Ni4ZnO5 (Immm), -0.75% biaxial strain in the (001) plane | rigid-ion Morse (force field) | V/N 9 Å³ per atom
NbW3O8 (Cmmm, No. 65) | PET-OMAD-S (machine-learned potential) | V/N 11 Å³ per atom
InAu2Sb3 (P3m1, No. 156) | PET-OMAD-S (machine-learned potential) | V/N 30 Å³ per atom
SrPtGe3 (I4mm, No. 107) | LDA | V/N 20 Å³ per atom
Ag2Co2AlGaO6 (Pmm2, No. 25), (001) plane strained biaxially by +1.2% | CHGNet 0.3.0 (machine-learned potential) (remark: not the ground state; doubtful: it relaxed to a cell whose proportions differ from the given one's by over 8%) | V/N 12 Å³ per atom
Hf3ZrO8 (Amm2, No. 38) | SevenNet-l3i5 (machine-learned potential) | V/N 11 Å³ per atom
anatase HfO2 (I41/amd), at 9 GPa | PET-OMAD-S (machine-learned potential) | V/N 13 Å³ per atom [measured: HfO2 (P21/c) at ambient pressure: volume 11.53 Å³/atom (diffraction)]
ZnPdO2 (Pmna), -2% biaxial strain in the (010) plane | MACE-MPA-0 (machine-learned potential) | V/N 12 Å³ per atom